First-principles data

According to HISS, Na2CsNbO4 (I-42m) ((001) plane strained biaxially by -1%) has a volume of 17.7 Å^3/atom. According to SevenNet-0 (machine-learned potential), ordered PbS0.25Se0.5Te0.25 (R3m) (under 6 GPa) has a volume of 27.4 Å^3/atom. According to r2SCAN, GeSi2 (P3m1) (-1.2% uniaxial strain parallel to [0001]) has a volume of 20.7 Å^3/atom. According to PBEsol, L10 NiFe (P4/mmm) has a volume of 10.8 Å^3/atom. In the lab, it shows a volume of 11.49 Å³/atom (diffraction). At the PBEsol level, MgFeNi2C (P4/mmm) (-0.5% uniaxial strain parallel to [100]) shows a volume of 10.6 Å^3/atom. According to rVV10, In2Ga2S3Se (P3m1) (at 4.5 GPa) has a volume of 23.2 Å^3/atom. At the r2SCAN level, Li5CuO4 (C2/m) (-0.5% biaxial strain in the (100) plane) shows a volume of 9.3 Å^3/atom. At the rVV10 level, 1T-tantalum disulfide shows a volume of 19.9 Å^3/atom. When TaS2 (Fmm2) is measured, the volume is 35.06 Å³/atom (diffraction). At the PBEsol level, PtPdAl2 (Fm-3m) shows a volume of 14.2 Å^3/atom. According to r2SCAN+rVV10, ScInZn2Rh2O8 (C2/m) has a volume of 11.5 Å^3/atom. According to r2SCAN+SOC, PbCdSn2Se4 (P2/m) (-1.5% uniaxial strain parallel to [100]) has a volume of 26.6 Å^3/atom. At the OFR2 level, TiTaNb2N4 (P4mm) shows a volume of 10.4 Å^3/atom.